| formula | symmetry | system | observed | method | remark | result |
|---|---|---|---|---|---|---|
| Y₃CuSi₂Al₃ | P-62m | in the Y₃CuGa₂Al₃ lattice | - | MS0 | - | average DOS within approximately ±0.2 eV of the Fermi level 0.450 states/eV per atom |
| inverse perovskite La₃SnN | - | - | - | BLYP | - | volume 28.5 Å³/atom |
| V4SiGe3 | R3 | - | - | PET-OMAD-S (machine-learned potential) | - | speed of sound (shear waves, polycrystal) 3.483 km s⁻¹; θD from the mean sound velocity 483.6 K |
| Al3BN3P | P3m1 | - | - | DFT-PBEsol | - | E_f -1.13 eV atom⁻¹ |
| Pt₅Se₆Te₄ | P3m1 | under 2 GPa pressure | - | rVV10 | - | average DOS within approximately ±0.4 eV of the Fermi level 0.357 states/eV per atom |
| B₂NP | R3m | - | - | DFT (LDA) | - | volume 8.5 Å³/atom |
| Cu₂Si | P-62m | - | - | AM05 | - | E_f -0.08 eV atom⁻¹ |
| CaLaPt₂As₂ | P-3m1 | - | - | optB88-vdW | - | E_f -1.15 eV atom⁻¹ |
| SrMgCuGa | R3m | - | - | DFT (LDA) | doubtful | average Fermi velocity 4.848 10⁵ m/s |
| In₄BAs₃Sb₂ | Cm | - | - | PET-OMat-S (machine-learned potential) | - | Voigt–Reuss–Hill shear modulus 26.67 GPa; Hill-averaged Young's modulus 68.00 GPa; Voigt-Reuss-Hill Poisson ratio ν_VRH 0.275; theoretical Vickers hardness (Hv, empirical model) 4.026 GPa; longitudinal sound speed in the polycrystalline material 3.947 km s⁻¹; speed of sound (shear waves, polycrystal) 2.199 km s⁻¹ |
| Pt₂Cu₂AsPS₄ | Cm | - | - | MACE-MPA-0 (machine-learned potential) | - | volume 17.5 Å³/atom |
| SiGe3 | R3m | +3% biaxial strain in the (0001) plane | - | DFT-PBEsol | without LO-TO splitting | maximum zone-center phonon frequency (no LO-TO splitting) 379 1/cm |
| Na2PbGeTe3Se | Cm | - | - | DFT-PBEsol | doubtful | orientationally averaged electronic relative permittivity εr,∞ 12.53; static refractive index n(0) averaged over directions 3.540 |
| Ag2HgCl2Br2 | C2 | - | - | DFT-r2SCAN | without LO-TO splitting | maximum zone-center phonon frequency (no LO-TO splitting) 217 1/cm |
| CoB | Pnma | - | volume = 7.86 Å³/atom (diffraction) | BLYP | - | volume 8.1 Å³/atom |
| Sr₄N₂HI | R-3m | in the Ba₄N₂HI lattice | - | DFT-HSE06 | without LO-TO splitting | maximum zone-center phonon frequency (no LO-TO splitting) 541 1/cm |
| pyrite-type SnO₂ | Pa-3 | under uniaxial strain of +0.5% in the [111] direction | - | PET-MAD-S 1.6 (machine-learned potential) | - | E_strain 0.257 meV atom⁻¹; tension-positive uniaxial stress 1.528 GPa |
| IrPb | Cmcm | - | - | DFT-PBEsol | - | average DOS within approximately ±0.4 eV of the Fermi level 0.636 states/eV per atom; highest Γ-point phonon frequency of the simulation cell 170.1 1/cm |
| Ba₂La₂NaAgS₆ | Amm2 | - | - | PBE0 | - | volume 26.9 Å³/atom |
| RuRhNiAl₃ | P4mm | - | - | DFT-PBEsol | - | C33 351.7 GPa; C44 116.8 GPa; Drude plasma energy ħω_p averaged over directions 4.374 eV; in-plane Drude plasma frequency 4.611 eV; Drude plasma frequency for light polarized along c 3.858 eV; ρ × λ (directional average) 16.35 10⁻¹⁶ Ω m² |
| Mg3BN3 | P4/mmm | -1.2% uniaxial strain along [110] | - | DFT-r2SCAN | - | lowest ω_opt(Γ) (< 0 if imaginary) 149.5 1/cm; average κL at 300 K 17.60 W m-1 K-1; 300 K lattice thermal conductivity (LTC) transverse to the c axis 19.94 W m-1 K-1; lattice thermal conductivity κL along c at 300 K 12.93 W m-1 K-1; mean κ_lat of the monoisotopic crystal at T = 300 K 18.11 W m-1 K-1 |
| CsIF₆ | R-3 | biaxially strained by -2% in the (10-10) plane | - | DFT-HSE06 | - | calculated band gap 5.27 eV |
| MgGeAs₂ | I-42d | - | - | DFT-PBEsol | - | volume 24.6 Å³/atom |
| Mo₃NbN₄ | I4/mmm | - | - | DFT-r2SCAN | - | theoretical density 8.837 g/cm3; mean nearest-neighbour distance 2.162 angstrom; a 4.350 angstrom; lattice parameter c 8.674 angstrom; average Mo-site bond length (6 nearest neighbors) 2.171 angstrom |